Calculated properties

Cd1 Hg2 S5 Zn2 (No. 44), (010) biaxial strain, ε = +0.75% / DFT-r2SCAN / lattice constant a: 4.032 Å / lattice constant b: 20.22 Å / lattice constant c: 5.716 Å / density: 5.735 g/cm³ / mean distance to the nearest neighbour: 2.420 Å / shortest distance from Hg to its first shell of neighbours: 2.560 Å
Co2 Li3 Ni1 O6 (No. 12), (001) biaxial strain, ε = -1.6% / DFT-PBEsol / lattice constant a: 12.28 Å / lattice constant b: 2.763 Å / lattice constant c: 5.711 Å / density: 5.147 g/cm³ / mean distance to the nearest neighbour: 1.922 Å / shortest distance from Li to its first shell of neighbours: 1.977 Å
As1 B2 N1 (No. 115) / DFT-PBEsol / lowest optical phonon at the zone centre (negative if imaginary): 304.6 cm⁻¹
Ca2SeTe (R-3m), -2% biaxial strain in the (10-10) plane / PET-OMAD-S (machine-learned potential) / volume: 27.4 Å³ per atom
Ge2 Nb1 Si6 Ti2 Zr1 (No. 21) / DFT-PBEsol / volume: 15.0 Å³ per atom
P1 Se1 (No. 164) / LDA (VWN) / calculated band gap: 0.00 eV
Mo2 N3 W1 (No. 164) / DFT-PBE / density of states within about 0.4 eV of the Fermi level: 0.471 states/eV per atom
hexagonal boron nitride, at 3 GPa / GW (G₀W₀@LDA) / calculated band gap: 4.48 eV [experimental value: BN (hexagonal, P63/mmc) at ambient pressure: band gap = 6.4 eV (approximate)]
ordered GaP0.5As0.5 (No. 115), +1% equibiaxial strain in (100), other strain components zero / GFN1-xTB (tight binding) / energy relative to the unstrained cell: 2.088 meV/atom / mean in-plane stress, positive in tension: 1.424 GPa
Cu1 Ga1 O6 Sn2 (No. 146) / MACE-MPA-0 (machine-learned potential) (remark: without LO-TO splitting) / highest zone-center phonon frequency: 568 cm⁻¹
MgZn3O4 (P-4m2), +3% uniaxial strain along [110] / PBE0+D3(BJ) / calculated smallest direct gap: 3.598 eV [experimental value: Mg0.25Zn0.75O (alloy, wurtzite, P63mc): band gap = 3.8 eV (film, 300 K, optical absorption)]
Al2 O7 Zr2 (No. 12), at 12 GPa / DFT-r2SCAN / lattice constant a: 7.480 Å / lattice constant b: 6.899 Å / lattice constant c: 4.996 Å / density: 4.629 g/cm³ / mean distance to the nearest neighbour: 1.797 Å / shortest distance from Al to its first shell of neighbours: 1.709 Å
Be1 Se1 Te1 Zn1 (No. 156), (0001) biaxial strain, ε = +1.5% / RPBE / hole mass (harmonic mean over directions): 0.312 m_e
Al1 Cr1 Fe1 Zn1 (No. 99) / SevenNet-0 (machine-learned potential) / formation energy: -0.07 eV per atom
Hf1 N8 Si4 Zr1 (No. 6) / DFT-HSE06 / calculated band gap: 3.37 eV
Ca1 Li2 Rb1 Se4 (No. 107) / PET-OMat-S (machine-learned potential) / formation energy: -1.16 eV per atom
ordered InP0.4As0.6 (No. 44), (010) biaxial strain, ε = +2% / DFT-PBE (remark: without LO-TO splitting) / highest zone-center phonon frequency: 293 cm⁻¹
B1 silver bromide, NaCl-type starting structure / GFN1-xTB (tight binding) / shear modulus (Hill average): 10.83 GPa / Young's modulus (Hill average): 30.48 GPa / elastic constant C11: 85.41 GPa / elastic constant C12: 39.51 GPa / elastic constant C44: 6.20 GPa / Poisson's ratio (Hill average): 0.407 [experimental value: shear modulus = 8.8 GPa, Young's modulus = 24.7 GPa, C11 = 56.3 GPa (cubic, single crystal, 298 K), C12 = 32.8 GPa (rock salt, single crystal), C44 = 7.24 GPa (NaCl type, single crystal, 300 K, adiabatic), Poisson's ratio = 0.398 (rock salt, 298 K, Hill average of single-crystal constants, ultrasonic pulse)]
TaPO5 (C2/c), -3.6% biaxial strain in the (100) plane, other dimensions held / HSE06@PBE / calculated band gap: 5.71 eV
TiCrC2 (R-3m), +0.75% biaxial strain in the (11-20) plane / DFT-PBEsol / volume: 9.0 Å³ per atom
Bi3 N3 O4 Ta2 (No. 119) / DFT-r2SCAN / density: 11.02 g/cm³ / mean distance to the nearest neighbour: 2.156 Å / lattice constant a: 3.794 Å / lattice constant c: 22.92 Å / mean distance from the Bi site to its first shell of neighbours: 2.788 Å
O5 Ta1 V1 (No. 12), (001) biaxial strain, ε = +1% / DFT-PBE / energy relative to the unstrained cell: 1.593 meV/atom / mean in-plane stress, positive in tension: 1.703 GPa
WSnS4 (Imma) / DFT-PBEsol / volume: 22.3 Å³ per atom
Bi1 In1 S2 (No. 187) / PET-MAD-S 1.6 (machine-learned potential) / volume: 28.8 Å³ per atom